Computed values

ThCrS3 (001) [Pnma], thickness t = 11.7 Å
functional: PBEsol
remark: not the ground state
density of states within about 0.2 eV of the Fermi level: 0.303 states/eV per atom
spin polarisation near the Fermi level: -41.77 %
largest spin moment on one atom: 3.003 μB

molybdenum(IV) telluride (MoTe2) [P-6m2], two-dimensional structure, 4L
functional: HISS
electron affinity: 3.83 eV
experiment: MoTe2 (P63/mmc): electron affinity 4.14 eV (film, 5.6 nm, UPS valence edge combined with the Tauc gap)

SrMgAu5 [I-4m2]
functional: rev-vdW-DF2
density of states within about 0.2 eV of the Fermi level: 0.362 states/eV per atom

Pb3Hf2SnO9 [P3m1]
functional: HSE06
calculated widest gap near the Fermi level: 4.202 eV
calculated gap between filled and empty levels: 4.202 eV

SrMg2InSn [I4mm], (100) surface, 11.7 Å film
functional: BEEF-vdW
remark: doubtful: it includes the strain energy of another functional's geometry
surface energy: 0.77 J/m2

BaPtSn3 [I4mm], gallium on the tin site (GaSn) (8-fold site), 1 of 15 replaced
functional: PET-MAD-S 1.6 (machine-learned potential)
substitution energy: -0.05 eV

Cs2RbKCd4Sb2As2 [P1]
functional: MACE-MPA-0 (machine-learned potential)
energy of formation: -0.41 eV/atom

TiW4 (110) [I4/m], thickness t = 5.0 Å
functional: HSE06
work function: 4.19 eV

ScTaGa [P4/nmm]
functional: BEEF-vdW
remark: doubtful: it includes the strain energy of another functional's geometry
energy of formation: -0.35 eV/atom

RuIr5Ga4 (101) [P4/mmm], thickness t = 11.2 Å
functional: PBEsol
density of states within about 0.2 eV of the Fermi level: 0.627 states/eV per atom

AgGa2Se4 [P-42m], Mn substituting for Ag, 1 in 4
functional: LDA
remark: doubtful: it includes the strain energy of another functional's geometry
substitution energy: -0.22 eV

Ba4AsP (101) [P4/mmm], thickness t = 4.4 Å
functional: PBEsol
surface energy: 0.42 J/m2

NaAgF6 [R-3], magnesium on the sodium site (MgNa), 1 of 4 replaced
functional: MS2
calculated widest gap near the Fermi level: 1.147 eV
calculated gap between filled and empty levels: 0.000 eV

α2-trititanium aluminide, gold on the aluminum site (AuAl), 1 of 6 replaced
functional: PBEsol
substitution energy: 0.28 eV

Cu7GaAl4 [P-1], neutral copper vacancy (VCu) (next to 5 Al, 6 Cu and 1 Ga), simulation box of 24 atoms
functional: HSE06
density of states within about 0.4 eV of the Fermi level: 0.191 states/eV per atom

Mn7PdN2 [P4/mmm], S substituting for N, 1 in 8
functional: r2SCAN
remark: doubtful
net spin moment of the cell: 103.2 μB

Ta5W4 [I4/mmm]
functional: EAM (force field)
volume: 16.9 Å³/atom

Ba12Sr3P2Te13 [Fmm2], close dopant pair
functional: r2SCAN
remark: doubtful
calculated gap between filled and empty levels: 0.000 eV

CaCu2Si [R-3m]
functional: r2SCAN+rVV10
remark: doubtful: it includes the strain energy of another functional's geometry
energy of formation: -0.32 eV/atom

PtNi8 (100) [I4/mmm], thickness t = 7.5 Å
functional: HSE06
remark: doubtful: the cells may be in different spin or electronic states, so their differences needn't come from the stated change
work function: 4.09 eV

ScNiC2, (100)-oriented film, ca. 8 Å thick, outermost nickel exchanged for iron
functional: HSE06
net moment: 0.25 μB/atom

In2Ga6Se7S [P3m1], neutral selenium vacancy (VSe) (site 6 of 7), 48-atom supercell, referenced to the pure elements
functional: LDA
remark: doubtful: it includes the strain energy of another functional's geometry
defect formation energy: 3.04 eV

Pt4Pd3 [Immm], neutral palladium vacancy (VPd) (next to 2 Pd and 10 Pt), simulation box of 35 atoms
functional: r2SCAN
density of states within about 0.4 eV of the Fermi level: 1.512 states/eV per atom

Ti3FeIr2 [P4/mmm]
functional: PBEsol
volume: 13.9 Å³/atom

Cs2CuAuCl6 [I4/mmm], (100) surface, 3.6 Å film
functional: MACE-MPA-0 (machine-learned potential)
surface energy: 0.13 J/m2

Fe7InN2 [Fm-3m], zinc on the indium site (ZnIn), 1 of 4 replaced
functional: PBEsol
density of states within about 0.4 eV of the Fermi level: 1.117 states/eV per atom
spin polarisation near the Fermi level: -26.36 %
largest spin moment on one atom: 3.030 μB

Mg2Zn3S5 [I-4m2], neutral oxygen at an interstitial site (O_{i}), 50-atom supercell, referenced to the pure elements
functional: r2SCAN
defect formation energy: -0.60 eV

RbNaS (100) [P4/nmm], thickness t = 7.0 Å
functional: SCAN
remark: doubtful: it includes the strain energy of another functional's geometry
surface energy: 0.45 J/m2

InAlAsSb [R3m], germanium on the aluminum site (GeAl), 1 of 7 replaced
functional: WC
calculated gap between filled and empty levels: 0.000 eV

Ga3AlP4 [C222_1], zinc on the gallium site (ZnGa) (site 1 of 2), 1 of 12 replaced
functional: r2SCAN
remark: doubtful
substitution energy: 1.06 eV

Cs2K2CdAsP [R3m]
functional: HSE06
shear modulus (Hill average): 6.04 GPa
Young's modulus (Hill average): 15.88 GPa
energy of mixing from Cs2K2CdP2 and Cs2K2CdAs2 in the R-3m structure: 0.786 meV/atom
Poisson's ratio (Hill average): 0.314
longitudinal speed of sound in a polycrystal: 2.671 km/s
transverse speed of sound in a polycrystal: 1.391 km/s

Sn2SiGe3 [P1], neutral germanium vacancy (VGe) (site 2 of 6), simulation box of 24 atoms
functional: BEEF-vdW
calculated gap between filled and empty levels: 0.000 eV